Benchmark for CeAu2Si2 (I4/mmm)

Band gap: calculated: PBEsol+SOC 0.00 eV; r2SCAN+SOC 0.00 eV; hybrid DFT (HSE06) 0.00 eV; HISS 0.00 eV; DFT-LDA 0.00 eV; DFT (PBEsol) 0.00 eV; MS2 0.00 eV; OFR2 0.00 eV; DFT (PBE) 0.00 eV; DFT (r2SCAN) 0.00 eV | measured: 0 eV (a metal, no gap)
Lattice constant c: calculated: DFT (PBEsol) 10.14 Å | measured: 10.24 Å (ThCr2Si2 type, X-ray powder diffraction); 10.212 Å (diffraction)
Lattice constant a: calculated: DFT (PBEsol) 4.262 Å | measured: 4.326 Å (ThCr2Si2 type, X-ray powder diffraction); 4.301 Å (diffraction)
Volume: calculated: DFT (PBEsol) 18.42 Å³/atom; DFT (r2SCAN) 19.12 Å³/atom; DFT (PBE) 19.26 Å³/atom; OFR2 18.71 Å³/atom; DFT-LDA 18.22 Å³/atom; PET-OMat-S (machine-learned potential) 19.39 Å³/atom; SevenNet-0 (machine-learned potential) 19.27 Å³/atom | measured: 18.89 Å³/atom (diffraction); 19.16 Å³/atom (diffraction)